In2GaP3 (Cc); SevenNet-0 (machine-learned potential); B0 62 GPa
Co3PtSi4 (R3); PET-OMat-S (machine-learned potential); B0 207 GPa
FeAl2 (I4/mmm), same cell size and shape as RuAl2; PET-OMat-S (machine-learned potential); B0 84 GPa
Co6Ag (P-3m1); PET-OMat-S (machine-learned potential); B0 166 GPa
ordered InP0.8As0.2 (Cm); GFN1-xTB (tight binding); B0 64 GPa
Ru4Ge3C (R3); PET-OMat-S (machine-learned potential); B0 171 GPa
ScInAlN3 (Cm), Cm site ordering, fraction of unlike pairs = 29%; PET-MAD-S 1.6+D3(BJ) (machine-learned potential); B0 158 GPa
ordered MnSe0.5Te0.5 (R3m); MACE-MPA-0 (machine-learned potential) (remark: not the ground state); B0 38 GPa
vacancy-ordered double perovskite Cs2WCl6 (Fm-3m); MACE-MPA-0 (machine-learned potential); B0 6 GPa
Sn3Si4Ge7 (R3m), R3m site ordering, fraction of unlike pairs = 29%; MACE-MPA-0 (machine-learned potential); B0 64 GPa
rhombohedral perovskite LaAlO3; PET-OMat-S (machine-learned potential); B0 181 GPa [experimental value: bulk modulus = 177 GPa (rhombohedral perovskite, XRD)]
zinc-blende AlSb; GGA-PBEsol; B0 54 GPa [experimental value: bulk modulus = 57.3 GPa (4-coordinated)]
Sr2FeOsO6 (P4/mmm); PET-OMat-S (machine-learned potential); B0 152 GPa
Mo4GaCP2 (P-3m1); SevenNet-0 (machine-learned potential); B0 239 GPa
InGa2PAs2 (Imm2); PET-OMAD-S (machine-learned potential); B0 63 GPa
face-centered cubic Zr; r²SCAN; B0 90 GPa [experimental value: Zr (hcp (alpha), P63/mmc): bulk modulus = 92 GPa (300 K, XRD P-V-T data)]
ordered In0.5Ga0.5P (P3m1); GGA-PBEsol; B0 73 GPa
Pb2HfRuO6 (C2/m); MACE-MPA-0 (machine-learned potential); B0 159 GPa
open-framework Si (Si24) (Cmcm); GGA-PBEsol; B0 82 GPa [experimental value: bulk modulus = 91 GPa (powder, synchrotron X-ray diffraction in a diamond anvil cell)]
AgInSn (Amm2); PET-OMat-S (machine-learned potential) (remark: doubtful: it relaxed to a cell whose proportions differ from the given one's by over 8%); B0 46 GPa
LiZr2S4 (C2/m); PET-OMat-S (machine-learned potential); B0 43 GPa
δ-AuSn; PET-OMat-S (machine-learned potential); B0 67 GPa
K2NiF4-type Sr2HfO4, under 4 GPa; DFT-LDA; B0 164 GPa
rock-salt CdS (Fm-3m); GGA-PBEsol; B0 84 GPa [experimental value: CdS (P63mc): bulk modulus = 60.7 GPa]